Computed values

DFT (PBEsol) run on In3GaTe4 (space group I422), +4.5% biaxial strain in the (001) plane, other dimensions held finished: calculated band gap = 0.31 eV
MACE-MPA-0+D3(BJ) (machine-learned potential) run on ordered Ga0.8Al0.2As (space group I-4m2) finished: volume = 22.8 Å³/atom
rev-vdW-DF2 run on Hf2P3I3 (space group Pm), +2% biaxial strain in the (001) plane finished: energy relative to the unstrained cell = 4.433 meV/atom, mean in-plane stress, positive in tension = 1.103 GPa
DFT (PBEsol) run on GeTiO3 (space group R-3), -2% biaxial strain in the (0001) plane finished: hole mass (harmonic mean over directions) = 0.562 m_e
DFT (PBEsol) run on PtNi3Ge4 (space group P4/mmm) finished: lattice constant a = 2.989 Å, lattice constant c = 11.96 Å, density = 10.28 g/cm³, mean distance to the nearest neighbour = 2.565 Å
DFT (PBEsol) run on Sn2S3Se, sheet, +1% biaxial strain in its plane finished: mean distance to the nearest neighbour = 2.601 Å, height between the outermost atoms = 3.069 Å, shortest distance from Se to its first shell of neighbours = 2.691 Å, longest distance from Se to its first shell of neighbours = 2.695 Å
DFT (PBEsol) run on C14 TiZn2, -3% biaxial strain in the (0001) plane finished: strain normal to the (0001) plane = 1.956 %
r2SCAN+D3(BJ) run on AuSbF4 (space group Cmmm) finished: mean electron effective mass = 0.64 m_e
PBE0 run on ordered Mg0.5Zn0.5O (space group R-3m), -1.5% uniaxial strain along [11-20] finished: calculated band gap = 4.83 eV; vs expt.: Mg0.5Zn0.5O (alloy, P63mc): band gap = 4.5 eV (film)
DFT (LDA) run on La2Mn2O3Se2 (space group I4/mmm), -3% uniaxial strain along [100], other dimensions held finished: largest spin moment on one atom = 4.430 μB; vs expt.: unstrained La2Mn2O3Se2 (tetragonal layered, I4/mmm): ordered moment = 4.5 μB (for Mn, neutron powder diffraction)
DFT (r2SCAN) run on ordered W0.5Mo0.5N (space group P3m1), +1.5% shear strain between [1-100] and [11-20] finished: density of states within about 0.4 eV of the Fermi level = 0.360 states/eV per atom, energy relative to the unstrained cell = 1.454 meV/atom, shear stress = 3.049 GPa
DFT (PBE) run on Al4GeO8 (space group C2/m) finished: density = 3.860 g/cm³, mean distance to the nearest neighbour = 1.813 Å, lattice constant a = 11.84 Å, lattice constant b = 2.947 Å, lattice constant c = 9.236 Å, β of the conventional cell = 124.5 °; vs expt.: Al4GeO8 (phase not stated): density = 3.63 g/cm³